DFT results

When La4IrSe3 (Cmmm) is calculated with r2SCAN+rVV10, the ΔEf is -1.88 eV atom⁻¹. When Ti2MnS6 (P-3m1, #164) is calculated with DFT-r2SCAN, the ΔEf is -1.26 eV atom⁻¹. When Al4FeMn2 (C2/m, #12) is calculated with DFT-r2SCAN, the ΔEf is -0.26 eV atom⁻¹. We ran DFT-r2SCAN on Ru2NbTb (Fm-3m, #225) and found that its ΔEf is -0.32 eV atom⁻¹. We ran DFT-r2SCAN on Al5Pd2Ba (Immm, #71) and found that its ΔEf is -0.64 eV atom⁻¹. When As2Se5 (Fdd2) is calculated with r2SCAN+rVV10, the ΔEf is -0.04 eV atom⁻¹. When V2NH (R-3m, #166) is calculated with DFT-r2SCAN, the ΔEf is -0.86 eV atom⁻¹. We ran r2SCAN+U on Cu4Y8SrBa3O20 (Pm, #6) and found that its ΔEf is -3.06 eV atom⁻¹. We ran DFT-r2SCAN on GaPu2 (P6_3/mmc, #194) and found that its ΔEf is -0.41 eV atom⁻¹. We ran r2SCAN+rVV10 on ordered Cd0.8Zn0.2Se (R3m, #160) and found that its ΔEf is -0.73 eV atom⁻¹. We ran DFT-r2SCAN on MoTiAs2 (P-3m1, #164) and found that its ΔEf is -0.60 eV atom⁻¹. When Ga3Cu3Te4Se2 (C2, #5) is calculated with r2SCAN+rVV10, the ΔEf is -0.38 eV atom⁻¹. We ran DFT-r2SCAN on Tl2AuLi3 (Cm, #8) (spin-unpolarized) and found that its ΔEf is -0.30 eV atom⁻¹. We ran DFT-r2SCAN on Sc10Ge3Te3 (P-62m, #189) and found that its ΔEf is -0.92 eV atom⁻¹. When Sc5Sb4Se (R-3m, #166) is calculated with r2SCAN+rVV10, the ΔEf is -1.27 eV atom⁻¹. When cobalt(II) sulfate (CoSO4) (Cmcm, #63) is calculated with DFT-r2SCAN, the ΔEf is -1.41 eV atom⁻¹. When it is measured, the formation enthalpy is -888 kJ/mol (powder, 298.15 K, calorimetry). When PdY2La (Pnma, #62) is calculated with DFT-r2SCAN, the ΔEf is -0.46 eV atom⁻¹. We ran DFT-r2SCAN on Sc8C3N (R-3m, #166) and found that its ΔEf is -0.80 eV atom⁻¹. When lithium chromium pyrophosphate (LiCrP2O7) (P2_1, #4) is calculated with r2SCAN+U, the ΔEf is -2.54 eV atom⁻¹. We ran r2SCAN+rVV10 on corundum-type indium(III) oxide and found that its ΔEf is -1.89 eV atom⁻¹. In the lab, it shows a formation enthalpy of -925.92 kJ/mol, or -1.9193 eV/atom (α, 298 K). We ran DFT-HSE06 on In6Se7 (P21/m) and found that its ΔEf is -0.58 eV atom⁻¹. We ran DFT-r2SCAN on Ni5Sc9Ge8 (Immm, #71) and found that its ΔEf is -0.81 eV atom⁻¹. We ran DFT-r2SCAN on Pd6PaLi (P4/mmm, #123) and found that its ΔEf is -0.66 eV atom⁻¹. When In2F3 (P21/c) is calculated with DFT-r2SCAN, the ΔEf is -2.17 eV atom⁻¹. When SnHgAg2Te2S2 (C2, #5) is calculated with r2SCAN+rVV10, the ΔEf is -0.20 eV atom⁻¹. We ran DFT-r2SCAN on Be3Co4V (P4/mmm, #123) and found that its ΔEf is -0.26 eV atom⁻¹. When Hg2CuBS4 (I-42m, #121) is calculated with r2SCAN+rVV10, the ΔEf is -0.28 eV atom⁻¹. When Cu2B2Se3S (C2, #5) is calculated with DFT-r2SCAN, the ΔEf is -0.25 eV atom⁻¹. We ran HSE06+D3 on zircon-type scandium vanadate and found that its ΔEf is -2.99 eV atom⁻¹. When SrMnCl4 (I41/a) is calculated with r2SCAN+U+rVV10, the ΔEf is -2.22 eV atom⁻¹. We ran DFT-HSE06 on VPrSrO4 (I4mm, #107) and found that its ΔEf is -3.07 eV atom⁻¹. We ran DFT-r2SCAN on Pb3Co2La9 (P-3m1, #164) and found that its ΔEf is -0.45 eV atom⁻¹.